Formula & Symmetry & Functional & Theoretical E$_{gap}$ [eV] & experimental value \\
\hline
Hf$_2$Nb$_5$C$_5$ & P$\bar{1}$ & DFT-r2SCAN & 0.0 & - \\
CuGaTeS & Cc & DFT-HSE06 & 1.6 & - \\
iridium triantimonide & Im$\bar{3}$ & DFT-HSE06 & 0.7 & - \\
Y$_4$Bi$_4$Sn$_6$RuWO$_{28}$ & P1 & r2SCANh & 1.6 & - \\
ruthenium monosilicide & Pnma & DFT-HSE06 & 0.0 & RuSi (P213): band gap = 0.31 eV (activated resistivity) \\
YAlTe$_3$ & Cmc2$_1$ & DFT-HSE06 & 1.6 & - \\
Cs$_2$Hf$_9$N$_{12}$ & P2$_1$/c & DFT-HSE06 & 0.0 & - \\
TlAs & F$\bar{4}$3m & r2SCAN+rVV10 & 0.0 & - \\
Ge7PoO16 & P2 & DFT-HSE06 & 4.4 & - \\
Tl$_2$In$_2$SeS$_3$ & Fmm2 & DFT-HSE06 & 1.3 & Tl2In2SeS3 (alloy, C2/c): band gap = 2.16 eV (absorption edge from transmission and reflection) \\
La$_{17}$GdO$_{24}$Cl$_6$ & P1 & DFT-HSE06 & 4.1 & - \\
Hf$_2$Zr$_2$Si$_7$P & P$\bar{1}$ & DFT-r2SCAN & 0.0 & - \\